First-principles data

AgCsMgSe$_2$ in C2/m, neutral Ag antisite on the Mg site (AgMg), 30-atom host supercell, chemical potentials taken from the elemental phases; MACE-MPA-0 (machine-learned potential); defect formation enthalpy ΔH$_f$: 1.92 eV
D024 Ni$_3$Ti; PBEsol; DOS near E$_F$ (about ±0.4 eV): 0.293 states/eV per atom
Na6P2SbSe7 in R3m, far pair; r²SCAN; total spin magnetic moment of the cell: 2 Bohr magnetons; largest single-site spin moment (m$_{max}$): 0.390 Bohr magnetons; defect–defect interaction energy (negative if attractive): -0.092 eV
FeGe$_2$ (iron digermanide) in P4$_2$/mnm; HSE06; computed electronic band gap: 0.64 eV; vs experiment: FeGe2 (I4/mcm): band gap = 0 eV (metallic, no gap)
Zr4GeSi in P4/mcc, (101) surface, 8.3 Å film; PBEsol; WF: 3.45 eV
Hf$_5$In(10$\bar{1}$0) slab in P$\bar{6}$2m, film thickness 4.7 Å; LDA (remark: doubtful: it includes the strain energy of another functional's geometry); surface energy σ: 2.41 J m-2
MgNiTb(001) slab in Cmcm, film thickness 5.9 Å; PBEsol; surface energy σ: 1.22 J m-2
In$_2$PtSc in I4/mmm; SevenNet-0 (machine-learned potential) (remark: doubtful: it relaxed to a cell whose proportions differ from the given one's by over 8%); lowest zone-center optical phonon frequency (negative if imaginary): 27.30 cm^-1